Computed values

AgAlS2 (space group R-3m) (-2.4% uniaxial strain along [1-100]) was studied in GLLB-SC, where its calculated E_g^dir equals 3.127 eV. In the lab, AgAlS2 (I-42d) shows a band gap of 3.19 eV (the energy of the direct band-edge exciton, at 300 K, by thermoreflectance spectroscopy, on a single crystal). Within MACE-MPA-0 (machine-learned potential), ScCuS2 (space group P-421m, tetragonal) (remark: without LO-TO splitting) is found to have a maximum zone-center phonon frequency (no LO-TO splitting) of 343 cm^-1. In3Al2As3Sb2 (space group R3m, rhombohedral) was studied in PET-OMat-S (machine-learned potential), where its frequency of the lowest Γ-point optical mode (negative values denote imaginary frequencies) equals 28.03 cm^-1. YLuInO2 (space group I4mm, tetragonal) was studied in r2SCAN meta-GGA, where its crystal density equals 6.773 g/cm³, its mean nearest-neighbour distance equals 2.462 angstrom, its unit cell dimension a equals 3.765 angstrom, its lattice parameter c equals 14.20 angstrom and its mean bond length between the In site and its 22 nearest neighbours equals 3.883 angstrom. GaB2N2P (space group I-4m2) (+1.2% biaxial strain in the (001) plane) was studied in HSE06@PBE, where its calculated band gap equals 1.83 eV. Within DFT (PBEsol), LiNi (space group R-3m) (remark: doubtful: the average over energy may be far from the value at the Fermi level itself, and can even change the other way) is found to have a density of states within about 0.2 eV of the Fermi energy of 0.911 states/eV per atom. Within r2SCAN meta-GGA, Ca2NCl (space group P63/mmc, hexagonal) is found to have a V/N of 19.1 Å^3/atom. Within r2SCAN meta-GGA, MgLi2SiTe4 (space group I-42m) (+2% uniaxial strain along [100]) is found to have a V/N of 30.5 Å^3/atom. Nb3Mo3CuAl (space group Pmm2, orthorhombic) was studied in HSE06 hybrid DFT (remark: doubtful: it includes the strain energy of another functional's geometry), where its formation energy from the elements equals -0.01 eV/atom. VZn3Cu2 (space group P4/mmm, tetragonal) was studied in DFT (PBEsol) (remark: without LO-TO splitting), where its maximum zone-center phonon frequency (no LO-TO splitting) equals 261 cm^-1. CaTlSbBr2Cl4 (space group C2, monoclinic) was studied in r2SCAN meta-GGA, where its unit cell dimension a equals 7.210 angstrom, its lattice parameter b equals 12.27 angstrom, its lattice parameter c equals 6.951 angstrom, its crystal density equals 3.610 g/cm³, its mean nearest-neighbour distance equals 2.769 angstrom and its conventional unit cell angle β equals 92.06 deg. TiNi2Al (space group P4/mmm, tetragonal) was studied in r2SCAN meta-GGA, where its in-plane ρ_0 × λ (⊥ c) equals 9.459 10⁻¹⁶ Ω m² and its product of resistivity and electron mean free path along the c direction equals 6.903 10⁻¹⁶ Ω m².